DFT results

With r2SCAN+D3(BJ), we obtain for C2H6N10O2 (space group P-1) (at 4 GPa) a lattice constant a of 4.676 Å, a lattice constant b of 5.581 Å, a lattice constant c of 6.408 Å, a density of 2.182 g/cm³, a mean distance to the nearest neighbour of 1.205 Å and a shortest distance from H to its first shell of neighbours of 1.040 Å. Experiment gives C2H6N10O2 (P-1) a = 4.75, b = 5.893, c = 6.704 Å (single crystal, 153.15 K, single-crystal X-ray diffraction, on the paper's own axes). Calculations on Ni5AgIn9 (space group P31m) with DFT-HSE06 yield a volume of 18.3 Å³/atom. Calculations on WPO4F (space group C2/c) (-1% biaxial strain in the (001) plane) with DFT-r2SCAN yield a lattice constant a of 6.973 Å, a lattice constant b of 7.818 Å, a lattice constant c of 7.489 Å, a density of 5.409 g/cm³, a mean distance to the nearest neighbour of 1.664 Å and a shortest distance from W to its first shell of neighbours of 1.989 Å. Calculations on C6F6 (space group P21/c) with HSE06+D3(BJ) yield a theoretical smallest direct gap of 4.720 eV. With DD-RSH-CAM, we obtain for hexagonal SrNiO3 (+2.4% biaxial strain in the (11-20) plane) a theoretical smallest direct gap of 4.183 eV. Calculations on KNaCeCl6 (space group Cm) with DFT-PBEsol yield a density of 2.570 g/cm³, a mean distance to the nearest neighbour of 2.674 Å, a lattice constant a of 12.31 Å, a lattice constant b of 7.324 Å, a lattice constant c of 7.088 Å and a β of the conventional cell of 123.0 °. With DFT-r2SCAN, we obtain for Pd5AuIn4 (space group P4/mmm) (+1% biaxial strain in the (100) plane) a volume of 17.3 Å³/atom. Calculations on InAlB2N4 (space group P3m1) with DFT-r2SCAN yield a lowest optical phonon at the zone centre (negative if imaginary) of 87.98 cm⁻¹.